First-principles data

crystal	space group	system	method	remark	result	observed
CdSnZn₂Te₄	I4̄, #82	+1.5% (001) biaxial strain, out-of-plane dimension fixed	HSE	-	calculated smallest valence-to-conduction band gap at the same k-point 1.945 eV; strain energy 3.571 meV per atom; average in-plane stress (tensile positive) 1.211 GPa	-
Hf₃S₅Se	Cm, #8	[010], [100] shear strain component = +2.25%	rev-vdW-DF2	-	calculated smallest valence-to-conduction band gap at the same k-point 0.887 eV	unstrained Hf3S5Se (alloy, P-3m1): band gap 1.73 eV (300 K, optical absorption edge)
Na₂H₄InO₄Br	P4/nmm, #129	constrained to the Na₂H₄InO₄Cl lattice	HSE	-	calculated smallest valence-to-conduction band gap at the same k-point 4.814 eV	-
C2H4P4	Cc	-	r2SCAN+D3(BJ)	-	calculated smallest valence-to-conduction band gap at the same k-point 2.202 eV	-
CsCaClBr₂	Cmcm, #63	-	HSE	-	calculated smallest valence-to-conduction band gap at the same k-point 6.084 eV	-
Mg2Hg6S5Se3	P3m1	-	r2SCANh	-	calculated smallest valence-to-conduction band gap at the same k-point 0.394 eV	-
R-Nb₂O₅	-	-	HSE	-	calculated smallest valence-to-conduction band gap at the same k-point 4.507 eV; reciprocal of the direction-averaged inverse hole effective mass 1.875 m₀	Nb2O5 (orthorhombic, Pbam): band gap 3.5 eV
alpha-WCl₆	-	at a pressure of 6 GPa	HSE06+D3	-	calculated smallest valence-to-conduction band gap at the same k-point 2.240 eV; reciprocal of the direction-averaged inverse hole effective mass 0.658 m₀	-
Ca₂As₂O₇	P1̄, #2	-	PBE0-1/3	-	calculated smallest valence-to-conduction band gap at the same k-point 7.167 eV; median optical transition energy 13.66 eV	-
Ag₂GeS₂Te	Imm2, #44	[001], [100] shear strain component = +1.5%	LDA	doubtful: the gap is so narrow that the bands may be crossed or inverted	calculated smallest valence-to-conduction band gap at the same k-point 0.049 eV	-
Rn	P6₃/mmc, #194	-	SOGGA	-	calculated smallest valence-to-conduction band gap at the same k-point 4.995 eV	-
PbRuO₃	P2₁/m, #11	at a pressure of 6 GPa	mBJ	-	calculated smallest valence-to-conduction band gap at the same k-point 0.564 eV	-
YInC₃N₆	Cm, #8	-	HSE	-	calculated smallest valence-to-conduction band gap at the same k-point 3.149 eV; median optical transition energy 7.926 eV	-
Sr₂BiNbO₆	C2/m, #12	-	HSE	-	calculated smallest valence-to-conduction band gap at the same k-point 3.110 eV	-
HgZn₃S₂Se₂	R3m, #160	biaxially strained by +2% in the (0001) plane	HSE	-	calculated smallest valence-to-conduction band gap at the same k-point 1.193 eV; strain energy 6.100 meV per atom; average in-plane stress (tensile positive) 2.215 GPa	-
ilmenite-type ZnSiO₃	R3̄, #148	-	HSE	-	calculated smallest valence-to-conduction band gap at the same k-point 6.139 eV; reciprocal of the direction-averaged inverse hole effective mass 1.894 m₀	-
Al₄PAsSb₂	Cm, #8	+3% uniaxial deformation along [001], cell otherwise fixed	r²SCAN	-	calculated smallest valence-to-conduction band gap at the same k-point 1.325 eV	-
Na₂AgCuTe₂	P6̄m2, #187	-	HSE	-	calculated smallest valence-to-conduction band gap at the same k-point 1.153 eV; reciprocal of the direction-averaged inverse hole effective mass 0.203 m₀	-
CdSe	Fm-3m	-	HSE06+D3(BJ)	doubtful	calculated smallest valence-to-conduction band gap at the same k-point 2.112 eV	CdSe (wurtzite, P63mc): band gap 1.73 eV
ScInSe3	R3m	on the lattice of YInSe3	HSEsol	-	calculated smallest valence-to-conduction band gap at the same k-point 1.416 eV	-
Hf₄ZrSSe₉	P3m1, #156	-	vdW-DF3-opt1	-	calculated smallest valence-to-conduction band gap at the same k-point 0.866 eV	-
Cs₂HI	P4/mbm, #127	biaxially strained by -0.5% in the (001) plane	HSE06@PBE	-	calculated smallest valence-to-conduction band gap at the same k-point 3.926 eV	-
Mg₂SnSi₂O₈	C2/m, #12	-	GW (G0W0@r2SCAN)	-	calculated smallest valence-to-conduction band gap at the same k-point 6.799 eV	-
CuNbO3	C2/m	+4.5% uniaxial strain along [100]	GGA-PBEsol	-	calculated smallest valence-to-conduction band gap at the same k-point 1.116 eV	unstrained CuNbO3 (C2/m): smallest direct gap 2.09 eV (powder, diffuse reflectance)